DFT results

VW<sub>3</sub>S<sub>2</sub>Se<sub>6</sub> [Pm] by PBE+D3(BJ) (remark: doubtful) -> density of electronic states g(E) within roughly 0.4 eV on either side of the Fermi level 0.270 states/eV per atom
PbSi5C3Ge3 [P3m1] by PBE -> density of electronic states g(E) within roughly 0.4 eV on either side of the Fermi level 0.127 states/eV per atom
SrCa3Si8 [C222], -2.4% uniaxial strain along [010] by PBEsol -> density of electronic states g(E) within roughly 0.4 eV on either side of the Fermi level 0.286 states/eV per atom, uniaxial stress σ (positive in tension) -3.508 GPa
Nb<sub>2</sub>CrCo<sub>3</sub> [P6<sub>3</sub>/mmc] by PBEsol -> density of electronic states g(E) within roughly 0.4 eV on either side of the Fermi level 1.237 states/eV per atom
Te [C2/m] by PBEsol -> density of electronic states g(E) within roughly 0.4 eV on either side of the Fermi level 0.536 states/eV per atom
Ga7AlBi8 [P-4m2] by PBE+D3 (remark: doubtful) -> density of electronic states g(E) within roughly 0.4 eV on either side of the Fermi level 0.098 states/eV per atom
Zr<sub>5</sub>AsPTe<sub>4</sub> [R3m], ε<sub>biax</sub> = +2% in the (0001) plane by LDA -> density of electronic states g(E) within roughly 0.4 eV on either side of the Fermi level 0.379 states/eV per atom
In<sub>4</sub>Ga<sub>2</sub>As<sub>3</sub>Sb<sub>3</sub> [Amm2], under +4.5% shear between [100] and [010] by PBEsol -> density of electronic states g(E) within roughly 0.4 eV on either side of the Fermi level 0.323 states/eV per atom, strain-induced change in total energy 4.931 meV/atom, shear stress σ<sub>s</sub> 1.484 GPa
MoReS<sub>4</sub> [P-3m1], under an applied pressure of 6 GPa by LDA -> density of electronic states g(E) within roughly 0.4 eV on either side of the Fermi level 0.416 states/eV per atom
Y2Co8GaAl [Cmmm] by PBE -> density of electronic states g(E) within roughly 0.4 eV on either side of the Fermi level 1.325 states/eV per atom, spin polarization near the Fermi level -57.14 %, max. atomic spin moment m<sub>s</sub> 1.165 μ_B
TaWSe4 [P-3m1], +1.6% uniaxial strain along [1-100] by PBE -> density of electronic states g(E) within roughly 0.4 eV on either side of the Fermi level 0.351 states/eV per atom
W<sub>2</sub>Nb<sub>2</sub>SSe<sub>7</sub> [P3m1] by LDA (remark: doubtful) -> density of electronic states g(E) within roughly 0.4 eV on either side of the Fermi level 0.386 states/eV per atom
Hf<sub>3</sub>MoNb<sub>2</sub>N<sub>6</sub> [P-3m1] by TPSS -> density of electronic states g(E) within roughly 0.4 eV on either side of the Fermi level 0.383 states/eV per atom
Co<sub>2</sub>Si [Pnnm], in the Pd<sub>2</sub>Si lattice by r2SCAN -> density of electronic states g(E) within roughly 0.4 eV on either side of the Fermi level 0.828 states/eV per atom, spin polarization near the Fermi level -56.61 %, max. atomic spin moment m<sub>s</sub> 1.556 μ_B
GeSi<sub>3</sub>C<sub>3</sub>Sn [P3m1] by RPBE -> density of electronic states g(E) within roughly 0.4 eV on either side of the Fermi level 0.142 states/eV per atom
W<sub>4</sub>GaS<sub>8</sub> [F-43m], ε<sub>biax</sub> = -0.75% in the (001) plane by PBE (remark: doubtful: the average over energy may be far from the value at the Fermi level itself, and can even change the other way) -> density of electronic states g(E) within roughly 0.4 eV on either side of the Fermi level 0.373 states/eV per atom
PdNi6AgIn4 [Pmm2] by PBEsol -> density of electronic states g(E) within roughly 0.4 eV on either side of the Fermi level 0.760 states/eV per atom
ZrTi<sub>3</sub>Nb<sub>2</sub>N<sub>6</sub> [P4/mmm] by r2SCAN -> density of electronic states g(E) within roughly 0.4 eV on either side of the Fermi level 0.430 states/eV per atom
tetragonal Al12MoTaTi2 [P4/mmm, #123], [110]–[001] shear strain: +4.5% by PBEsol -> density of electronic states g(E) within roughly 0.4 eV on either side of the Fermi level 0.351 states/eV per atom, strain-induced change in total energy 10.34 meV/atom, shear stress σ<sub>s</sub> 4.764 GPa
HfTiN2 [C2/m] by LDA -> density of electronic states g(E) within roughly 0.4 eV on either side of the Fermi level 0.401 states/eV per atom
NiO, 2D sheet, in the CuO lattice by WC -> density of electronic states g(E) within roughly 0.4 eV on either side of the Fermi level 0.863 states/eV per atom, spin polarization near the Fermi level -46.00 %, max. atomic spin moment m<sub>s</sub> 0.921 μ_B
Hf<sub>3</sub>Mo<sub>3</sub>C<sub>4</sub>Si<sub>2</sub> [P-3m1] by revPBE -> density of electronic states g(E) within roughly 0.4 eV on either side of the Fermi level 0.460 states/eV per atom
Zr<sub>6</sub>CN<sub>5</sub> [P-3m1] by LAK -> density of electronic states g(E) within roughly 0.4 eV on either side of the Fermi level 0.295 states/eV per atom
Mo<sub>2</sub>Cu [P-3m1], in the Co<sub>2</sub>Cu lattice by PBEsol -> density of electronic states g(E) within roughly 0.4 eV on either side of the Fermi level 0.771 states/eV per atom
LaMnSi [P4/nmm], moments aligned ferromagnetically by r2SCAN -> density of electronic states g(E) within roughly 0.4 eV on either side of the Fermi level 0.664 states/eV per atom, spin polarization near the Fermi level -53.59 %, max. atomic spin moment m<sub>s</sub> 2.238 μ_B [measured: LaMnSi (P4/nmm): ordered moment = 3.27 μB (powder, for Mn, 1.4 K, neutron diffraction)]
Ge<sub>3</sub>Ta<sub>5</sub>C<sub>5</sub>Sn<sub>3</sub> [P3m1] by rSCAN -> density of electronic states g(E) within roughly 0.4 eV on either side of the Fermi level 0.504 states/eV per atom
Sc<sub>2</sub>Pt<sub>8</sub>GaSb [R3m], under an applied pressure of 12 GPa by PBE -> density of electronic states g(E) within roughly 0.4 eV on either side of the Fermi level 0.452 states/eV per atom
Cu<sub>2</sub>CdSnO<sub>4</sub> [P-3m1] by PBEsol -> density of electronic states g(E) within roughly 0.4 eV on either side of the Fermi level 0.406 states/eV per atom, spin polarization near the Fermi level -22.81 %, max. atomic spin moment m<sub>s</sub> 0.169 μ_B
W3NbS8 [P-6m2] by AM05 (remark: doubtful) -> density of electronic states g(E) within roughly 0.4 eV on either side of the Fermi level 0.186 states/eV per atom
Ir<sub>2</sub>CoNi<sub>5</sub>Si<sub>8</sub> [Pm] by r2SCAN -> density of electronic states g(E) within roughly 0.4 eV on either side of the Fermi level 0.298 states/eV per atom
Hf<sub>2</sub>VN<sub>3</sub> [C2/m] by TPSS -> density of electronic states g(E) within roughly 0.4 eV on either side of the Fermi level 0.517 states/eV per atom
Co5Ag6Cu [P3m1], -2.4% biaxial strain in the (10-10) plane by PBE -> density of electronic states g(E) within roughly 0.4 eV on either side of the Fermi level 0.773 states/eV per atom, spin polarization near the Fermi level -61.40 %, max. atomic spin moment m<sub>s</sub> 1.804 μ_B, strain-induced change in total energy 11.68 meV/atom, average in-plane stress (tensile positive) -5.416 GPa